CsW2O6 in Fd-3m | GGA-PBEsol | volume 15 Å^3/atom
MgCdSe2 in R3m, (11-20) surface, 6.5 Å film | GGA-PBE | VBM depth below vacuum 5.8 eV
As1 B1 P1 Tl1 in R3m | GGA-PBE | density of states within about 0.4 eV of the Fermi energy 0.157 states/eV per atom
In1 N2 Sc1(11-20) surface in R-3m, film thickness 4.9 Å | GGA-PBEsol | WF 4.0 eV
C2 Si1 Ta1(11-20) surface in R3m, film thickness 8.0 Å | GGA-PBE | WF 4.1 eV
columbium carbide(10-10) surface in P6_3/mmc, film thickness 5.4 Å | GGA-PBE | ⟨d_NN⟩ 2.149 Å | height difference between the highest and lowest nuclei in the film 3.850 Å | minimum interatomic distance 2.134 Å
hcp Ru in P63/mmc, (0001) surface, 4.2 Å film | GGA-PBEsol | WF 5.1 eV; vs lab value: work function = 5.4 eV ((0001) face)
H2 K1 Na1(110) surface in P4/mmm, film thickness 15.4 Å | DFT-LDA | γ_surf 0.2 J/m2
Sb4S3SeTe2 in Pm, sheet, 1 layer | DFT-LDA (remark: doubtful: it includes the strain energy of another functional's geometry) | E_form -0.1 eV/atom
HfTi5N6 in P2/m, neutral N vacancy (site 3 of 4), 24-atom cell | r²SCAN | density of states within about 0.4 eV of the Fermi energy 0.405 states/eV per atom
Ge1 Pb2(100) surface in I-4m2, film thickness 4.7 Å | GGA-PBE | WF 3.9 eV
rock salt indium mononitride(001) surface in Fm-3m, film thickness 7.1 Å | LDA (VWN) (remark: doubtful) | density of states within about 0.2 eV of the Fermi energy 0.167 states/eV per atom
Na1 Th3(111) surface in Pm-3m, film thickness 8.6 Å | r²SCAN | ⟨d_NN⟩ 3.445 Å | height difference between the highest and lowest nuclei in the film 6.801 Å | minimum interatomic distance 3.400 Å
Ga1 In3 Te4 in Pm, 2D sheet, 1 monolayer | HSE06@PBE | computed minimum direct band gap 2.062 eV
Ge4 Pb2 Si1 Sn1 in Amm2 | PET-MAD-S 1.6 (machine-learned potential) | compression modulus 52 GPa
FeNiI4 in P21/m, sheet, 1 layer | rVV10 | WF 5.3 eV
CoGa2O4 in Fd-3m | GGA-PBEsol | maximum local spin moment 2.445 μ_B
dicesium tin hexaiodide double perovskite(111) surface, film thickness 20.9 Å | PBE+D3 | computed E_gap 0.4 eV
zirconium cobalt trihydride(100) surface in Cmcm, film thickness 5.3 Å | DFT-LDA | net magnetic moment μ 0.1 μB/atom
Ge1 Si1 W1 in I4mm | GGA-PBE | Debye temperature Θ_D from the average sound velocity 509.7 K
In2GaP3 in P3m1, (11-20) surface, 8.1 Å film | HSE06@PBE | electron affinity χ 3.7 eV
Ge1 Sn1 Te2(010) surface in Cm, film thickness 4.3 Å | HSE06@PBE | computed E_gap 1.0 eV
Mo1 O8 Pb2 W1 in I-4, neutral vacant Pb site (site 2 of 2), vs. pure elements, 24 atoms/cell | GGA-PBE (remark: doubtful: it includes the strain energy of another functional's geometry) | energy of formation 5.0 eV
MgGeCSe in Pmm2 | PBE+D3 | volume 18 Å^3/atom
Be1 O2 Zn1(11-20) surface in P3m1, film thickness 8.9 Å | GGA-PBE | ⟨d_NN⟩ 1.693 Å | height difference between the highest and lowest nuclei in the film 7.831 Å | minimum interatomic distance 1.549 Å
N4 Nb3 Ta1(11-20) surface in P-6m2, film thickness 6.0 Å | SevenNet-l3i5 (machine-learned potential) | γ_surf 1.8 J/m2
Ga4Se3S, Cd substituting for Ga (site 4 of 4) in a sheet, 1 in 16 | MACE-MPA-0 (machine-learned potential) | substitution energy 0.7 eV
sudovikovite (platinum(IV) selenide), 2D sheet, N = 3 layers | rVV10 | ⟨d_NN⟩ 2.570 Å | thickness d from the bottommost to the topmost atom 13.23 Å | average layer-to-layer distance 5.277 Å
scandium orthoaluminate in R32, Ga incorporated on the Al sublattice, 1-in-8 replacement | GGA-PBEsol | substitution energy 2.8 eV
Zr2InC MAX phase in P6_3/mmc, neutral vacant In site, vs. pure elements, 32 atoms/cell | r²SCAN | energy of formation 2.8 eV
B2NP in R3m | HSE06@PBE | computed minimum direct band gap 2.262 eV
Pt1 Se4 Ti1 in P-3m1 | PBE+D3(BJ) | unit-cell edge length a 3.637 Å | lattice constant c 10.81 Å